First-principles data

compound & space group & case & functional & result & experiment \\
\hline
yttrium titanium tantalate & P21/c & - & r²SCAN & 4d orbital population per Y atom (occupied states) 1.1; band center ε_4d − E_VBM of occupied Y states -2.65 eV; 3d orbital population per Ti atom (occupied states) 1.9; band center ε_3d − E_VBM of occupied Ti states -2.74 eV; 5d orbital population per Ta atom (occupied states) 2.3; band center ε_5d − E_VBM of occupied Ta states -3.58 eV & - \\
PbPu(HF2)2F4 & C2/m & - & r²SCAN & DOS effective mass md* of the conduction band 20 m0; effective density of states in the conduction band at 300 K 2.3e+21 per cm³; splitting between the lowest CB and the next like-spin CB 0.00 eV; spin splitting between the conduction band edges 1.03 eV; effective mass of a hole (m*h) 4.2 m0; hole density-of-states effective mass 6.2 m0 & - \\
Cd3 Li1 O4 Rb1 & Cm & - & r²SCAN shifted to the HSE06 gap & RI (long-wavelength limit) 2.01; optical dielectric constant 4.05; real part of the complex refractive index at 589 nm 2.29; optical anisotropy Δn in the long-wavelength limit 0.039; Δn(589 nm) 0.132; threshold energy for direct absorption of 1 per micrometer 2.12 eV & - \\
C6H3N5O6 & Pca21 & - & r²SCAN+rVV10 & cell volume per atom 10.6 Å3/atom & volume = 10.90 Å³/atom (90 K, diffraction) \\
AgCd2GaTe4 & I-42m & - & r²SCAN+rVV10 shifted to the HSE06 gap & n(E ⊥ c) at 589 nm 3.28; index of refraction for c-polarized light (589 nm) 3.22 & - \\
I6 K1 Lu1 Rb2 & Fm-3m & - & r²SCAN+SOC & valence-band spin splitting 0.00 meV; k-linear spin-splitting coefficient of the valence band 0.00 eV Å; conduction-band spin splitting 0.00 meV; conduction-band spin-splitting coefficient α 0.00 eV Å & - \\
Ta2Nb3 & C2/m & - & r²SCAN & N(EF) with SOC 1.25 per eV per atom; E_coh with spin-orbit coupling 6.83 eV/atom & - \\
Fe2 In1 Ti1 & P4/mmm & - & r²SCAN & density of electronic states at εF 0.83 per eV per atom & - \\
B4 Er1 V1 & Pbam & - & r²SCAN & elastic stiffness constant C44 227 GPa; elastic stiffness constant C55 223 GPa; elastic stiffness constant C66 238 GPa & - \\
Al6 Ge2 Ir1 & P-62m & 193Ir Mössbauer spectrum & r²SCAN & δIS (Ir, rel. to Ir metal) 1.06 mm/s & - \\
C3 F4 & Pbcn & - & r²SCAN+rVV10 & minimum carbon–fluorine bond distance d_min 1.30 Å & - \\
Hf2 Ni1 S4 & Fd-3m & - & r²SCAN & Re(ε) at 633 nm -0.66; ε2 at 633 nm 8.3 & - \\
Fe3 Ga1 Ge2 & P6/mmm & - & r²SCAN & maximum ρλ over the transport axes 31.8 ×10⁻¹⁶ Ω m² & - \\
B2 LaMg & Pm-3m & - & r²SCAN & absorptive part of the interband relative permittivity at 0.5 eV 29; absorptive part of the interband relative permittivity at 0.75 eV 28; absorptive part of the interband relative permittivity at 1 eV 34; absorptive part of the interband relative permittivity at 1.25 eV 36; absorptive part of the interband relative permittivity at 1.5 eV 29; absorptive part of the interband relative permittivity at 2 eV 16 & - \\
RbKAs2S4 & C2 & - & r²SCAN+rVV10 shifted to the HSE06 gap & theoretical optical absorption onset relative to Eg 0.10 eV; threshold energy for direct absorption of 10 per micrometer 3.27 eV; direct optical absorption coefficient α at λ = 589 nm 0.00 per μm; limiting efficiency of a 0.5-micrometre-thick solar cell based on the direct absorption spectrum 7.6 % & - \\
F6 Sr2 V1 & P21/c & - & r²SCAN+U & depth of the opposite-spin VBM below the overall VBM 5.01 eV; conduction band edge splitting ΔEc between spin channels 0.20 eV & - \\
Ba4 Ca1 Mg3 & Pmmm & - & r²SCAN & average volume of barium atoms by Bader partitioning 38.8 Å³; average volume of calcium atoms by Bader partitioning 41.0 Å³; average volume of magnesium atoms by Bader partitioning 53.9 Å³ & - \\
Ge2 S5 Sr2 & P21/c & - & r²SCAN shifted to the HSE06 gap & RI (long-wavelength limit) 2.35; optical dielectric constant 5.51; real part of the complex refractive index at 589 nm 2.47; optical anisotropy Δn in the long-wavelength limit 0.024; Δn(589 nm) 0.038; Abbe value 13 & - \\
K2 Np1 Te4 Y1 & P2/m & - & r²SCAN+rVV10 & magnitude of the spin contribution to the neptunium magnetic moment in the presence of SOC 3.69 Bohr magnetons & - \\
rutile vanadium dioxide & - & - & r²SCAN+U & average electron effective mass 1.20 m0 & - \\
Ra3Ti2S7 & I4/mmm & - & HSE & theoretical smallest direct band-gap energy Eg,dir 0.81 eV; theoretical band gap including spin-orbit coupling 0.63 eV; theoretical smallest direct gap including spin–orbit coupling (SOC) 0.70 eV & - \\
Au1 Ca1 Ge2 Zn1 & I-4m2 & - & r²SCAN & modulus of the zinc nuclear quadrupole coupling e²Qq/h 8.61 MHz; highest Zn NQR frequency 2.58 MHz; Vzz at the Ge nucleus 3.82 ×10²¹ V/m²; quadrupole asymmetry parameter for germanium 0.88; modulus of the germanium nuclear quadrupole coupling e²Qq/h 18.1 MHz; highest Ge NQR frequency 2.82 MHz & - \\
C12H14N2O5 & P-1 & - & r²SCAN+rVV10 & ΔHf -0.30 eV/atom & - \\
Ca1 Rh2 Zn4 & P42/mnm & - & r²SCAN & maximum ρλ over the transport axes 18.0 ×10⁻¹⁶ Ω m² & - \\